According to DFT-r2SCAN, Ge2 Hf1 O8 Si1 (Cmm2) has an effective mass of electrons of 0.37 m_0.
At the LDA (VWN) level, rhombohedral MoS2 (at 6 GPa) shows a calculated lowest direct band-gap energy E_dir of 1.779 eV.
According to DFT-PBEsol, CdCoTe2 (R3m) (remark: not the ground state) has a V/N of 27 Å³/atom.
At the optB86b-vdW level, Nb1 S4 Te4 W3 (Pm) shows a calculated E_gap of 0.0 eV.
At the DFT-PBEsol level, Bi1 S3 Sb1 (Immm) shows a V/N of 24 Å³/atom.
According to PBE+D3(BJ), ordered In0.25Al0.75As0.75Sb0.25 (Ima2) has a V/N of 26 Å³/atom.
According to revTPSS, Cd4S2SeTe (Pm) (remark: doubtful: it includes the strain energy of another functional's geometry) has an E_f of -0.4 eV/atom.
At the rev-vdW-DF2 level, Bi1 Sc1 Sn1 Te4 (R3m) shows a density ρ of 6.514 g/cm^3, an average nearest-neighbor distance ⟨dNN⟩ of 3.013 Å, an a-axis length of 4.314 Å, a length of lattice vector c of 41.89 Å and an average distance from the Sc site to its 6 nearest neighbors of 2.972 Å.
According to DFT-PBEsol, Ba2 La1 O6 Ta1 (Pmm2) (at 8 GPa) has a maximum distance from La to its first-shell neighbors of 2.366 Å and a (V − V0)/V0 of -11.00 %.
At the MACE-MPA-0 (machine-learned potential) level, a sheet of GeSSe (remark: without LO-TO splitting) shows a highest-frequency Γ mode without LO–TO splitting of 304 cm-1.
At the DFT-PBEsol level, Ir1 Pt1 Si2 (Pmn21) (on the lattice of IrNiSi2) shows a density of states at the Fermi level of 0.124 states/eV per atom.
At the DFT-PBEsol level, Co1 Fe2 Pt1 (I4/mmm) shows a V/N of 12 Å³/atom.
At the DFT-PBE level, B4 Cr1 Sc1 (Pbam) shows a maximum atom-resolved spin moment of 0.880 μB.
At the MACE-MPA-0+D3(BJ) (machine-learned potential) level, ordered Ga0.5Al0.5Sb (Pmn21) shows a θD from elastic constants of 249.8 K.
According to Stillinger-Weber (force field), ordered Hg0.5Zn0.5Te (P3m1) has a V/N of 31 Å³/atom.
At the PBE0@PBE level, ordered Ge0.5Si0.5O2 (Fmmm) shows a calculated E_gap of 6.6 eV.
At the MACE-MPA-0 (machine-learned potential) level, Ir1 La1 O4 Rb1 (I4mm) shows an E_f of -1.9 eV/atom.
According to DFT-r2SCAN, Cr1 N2 Ti1 (P4/mmm) (+2.4% uniaxial strain along [001]) has a V/N of 9 Å³/atom.
According to HSE06@PBE, GeSiN2O (P21) (+1.5% biaxial strain in the (010) plane, other dimensions held) has a calculated E_gap of 5.1 eV.
At the PBE+D3(BJ) level, Hf3 S4 Se2 (P-3m1) (+1.5% biaxial strain in the (0001) plane) shows an a-axis length of 3.692 Å, a length of lattice vector c of 17.49 Å, a density ρ of 6.611 g/cm^3, an average nearest-neighbor distance ⟨dNN⟩ of 2.576 Å, a shortest Se–X distance (X in the first shell) of 2.676 Å and a maximum distance from Se to its first-shell neighbors of 2.676 Å.
According to DFT-PBE, anatase-type SnO2 (I41/amd) has a V/N of 14 Å³/atom. Experiment gives SnO2 (P42/mnm) a volume of 11.92 Å³/atom (diffraction).
According to PW91, Br1 Cl2 Na3 (I4/mmm) (+3% biaxial strain in the (110) plane, other dimensions held) (remark: without LO-TO splitting) has a highest-frequency Γ mode without LO–TO splitting of 171 cm-1.
According to EAM (force field), ordered W0.25Mo0.75 (P2/m) has a V/N of 16 Å³/atom.
According to DFT-PBEsol, hcp Rh has a V/N of 14 Å³/atom. As measured, Rh (Fm-3m) has a volume of 13.75 Å³/atom (diffraction).